First-principles data

Q: What does RPBE give for HfTa3C4 (Pm-3m, cubic) (at 5 GPa)?
A: The volume is 11.5 Å³ per atom.

Q: What does MACE-MPA-0 (machine-learned potential) give for CoCuAl (Imma)?
A: The volume is 12.6 Å³ per atom.

Task: estimate the PET-OMAD-S (machine-learned potential) result for rock-salt yttrium monosulfide.
Answer: volume 20.3 Å³ per atom
Experimentally, it has a volume of 20.65 Å³/atom (diffraction).

Q: What does vdW-DF give for ordered VW0.5Mo0.5 (Fm-3m, cubic)?
A: The volume is 15.0 Å³ per atom.

Q: What does CHGNet 0.3.0 (machine-learned potential) give for InGa3As3Sb (Cm, monoclinic) (+4.5% uniaxial strain along [001])?
A: The volume is 26.7 Å³ per atom.

Task: estimate the DFT (LDA) result for CaAl2HfO6 (P4/mmm, tetragonal).
Answer: volume 9.4 Å³ per atom

Q: What does WC give for InGaAl2O6 (R3) (at 5 GPa)?
A: The volume is 9.7 Å³ per atom.

Task: estimate the DFT-PBEsol result for In2Ga2As3P (P3m1, trigonal).
Answer: volume 24.7 Å³ per atom

Task: estimate the rev-vdW-DF2 result for β-tin Si (I41/amd).
Answer: volume 15.5 Å³ per atom
Experimentally, Si (Fd-3m) has a volume of 20.02 Å³/atom (diffraction).

Task: estimate the PET-OMAD-S (machine-learned potential) result for A15 Ta3Ge.
Answer: volume 16.7 Å³ per atom

Q: What does DFT-PBEsol give for AuAg2Sb2 (Aea2, orthorhombic)?
A: The volume is 22.0 Å³ per atom.

Q: What does DFT-PBE give for Sm3Co2Cu2P4 (P-3m1, trigonal)?
A: The volume is 17.6 Å³ per atom.

Q: What does DFT-PBEsol give for ordered Cd0.5Zn0.5O (Pmc21, orthorhombic) (+1.5% biaxial strain in the (010) plane)?
A: The volume is 14.0 Å³ per atom.

Q: What does DFT-PBE give for RuNiCoAl2 (I4mm, tetragonal)?
A: The volume is 12.9 Å³ per atom.

Task: estimate the DFT-PBE result for Ta3Ru2Rh2Co5 (Pmm2) (+1.5% biaxial strain in the (001) plane).
Answer: volume 13.5 Å³ per atom

Task: estimate the DFT-PBEsol result for ordered Mg0.5Zn0.5Te (R3m, rhombohedral) (at 0.5 GPa).
Answer: volume 30.2 Å³ per atom

Q: What does MACE-MPA-0 (machine-learned potential) give for Na4PtO4 (I4/m, tetragonal)?
A: The volume is 13.9 Å³ per atom.

Q: What does DFT (LDA) give for ordered Mg0.25Zn0.75O (P3m1, trigonal) (-1.6% uniaxial strain along [1-100])?
A: The volume is 11.4 Å³ per atom.

Task: estimate the PBE+D3(BJ) result for SnReS2Se2 (P3m1, trigonal).
Answer: volume 20.9 Å³ per atom

Task: estimate the GFN1-xTB (tight binding) result for Ga4PN3 (P-43m, cubic).
Answer: volume 15.2 Å³ per atom

Task: estimate the PET-OMat-S (machine-learned potential) result for Sr2HfNbO6 (P4/mmm) (at 9 GPa).
Answer: volume 13.3 Å³ per atom

Task: estimate the SevenNet-0 (machine-learned potential) result for Pb2SbVO6 (Pmm2, orthorhombic) (-1% uniaxial strain along [010]).
Answer: volume 13.4 Å³ per atom

Q: What does PBE+D3(BJ) give for TiSn3Se8 (C2/m, monoclinic) (+1% biaxial strain in the (100) plane)?
A: The volume is 24.5 Å³ per atom.

Task: estimate the MACE-MPA-0 (machine-learned potential) result for CoNi4Si10 (R-3m, rhombohedral).
Answer: volume 13.3 Å³ per atom

Q: What does PET-MAD-S 1.6 (machine-learned potential) give for SnGe5N8 (F-43m) (+0.8% uniaxial strain along [001])?
A: The volume is 10.5 Å³ per atom.

Q: What does SevenNet-l3i5 (machine-learned potential) give for NiAuSn8 (C222) (+2% biaxial strain in the (001) plane)?
A: The volume is 25.2 Å³ per atom.

Q: What does DFT-PBEsol give for In3GaO6 (R3) (-1.6% biaxial strain in the (0001) plane)?
A: The volume is 11.7 Å³ per atom.

Q: What does vdW-DF-C09 give for CSi3O8 (C2/m)?
A: The volume is 7.7 Å³ per atom.

Q: What does PET-OMAD-S (machine-learned potential) give for zirconia (P42/nmc, tetragonal) (-0.75% uniaxial strain along [110])?
A: The volume is 11.0 Å³ per atom.
When unstrained ZrO2 (P42/nmc) is measured, the volume is 11.13 Å³/atom (diffraction).

Q: What does DFT-PBE give for IrCo2NiSi8 (R3m, rhombohedral)?
A: The volume is 13.6 Å³ per atom.

Q: What does SCAN give for In5AlN6 (P31m, trigonal)?
A: The volume is 14.5 Å³ per atom.

Q: What does DFT-PBEsol give for PbZnSeTe (P3m1, trigonal)?
A: The volume is 31.5 Å³ per atom.